compound & space group & system & method & remark & result & observed \\
\hline
rutile TiO2 supercell (8 formula units) with 1 Al substituting for Ti and 1 F for O & - & lowest arrangement found, (101) film clamped to the lattice of MoO2, space group P1 & DFT-LDA & not checked against measurements; for one orientation of the dopants & computed band gap 2.21 eV & - \\
amorphous oxide with a metal composition of In:Ga:Zn = 1:2:1 & - & O atom (neighbours Ga at 1.83 Å (which has 4 O), Ga at 1.89 Å (4 O), Zn at 1.92 Å (4 O); 2.41 Å from the defect) at an O vacancy (charge 0; the missing O was bonded to 3 Ga; nearest metals Ga at 1.5 Å, Ga at 1.7 Å, Ga at 2.6 Å, Ga at 3.4 Å and Zn at 3.4 Å), 1 eV broadening, energy scale calibrated to ZnO's measured peak & r²SCAN with half a core hole & not checked against measurements; a learned potential made the glass & peak cross-section of the O K-edge absorption (1st of 3 peaks) 1.49 Mb; peak cross-section of the O K-edge absorption (2nd of 3 peaks) 0.83 Mb; peak cross-section of the O K-edge absorption (3rd of 3 peaks) 0.51 Mb & - \\
AlV2C & P63/mmc & - & r²SCAN+rVV10 on rescaled r²SCAN geometries & - & energy of formation -0.61 eV/atom & formation enthalpy = -188.3 kJ/mol (298 K, from measured equilibrium temperature) \\
α-cristobalite SiO2(101) surface with 4.9 single silanol groups per nm² & - & C atom (in C5H5Ru; bonded to H, 2 C and Ru; one of 5 alike) of the adsorbed product of the step O-H* + RuCp2 → O-Ru(C5H5)* + CpH, coverage 0.61 per nm² & r²SCAN on r²SCAN+rVV10 geometries & the product may have lower forms & Bader charge of C (ground state) -0.06 e; Bader charge of C (with the core hole, counting its charge) -1.16 e; adsorbate's gain of Bader electrons with the core hole (which overstates the charge transfer) 0.16; range of the initial-state C 1s shifts over the like atoms (highest less lowest) 0.18 eV & - \\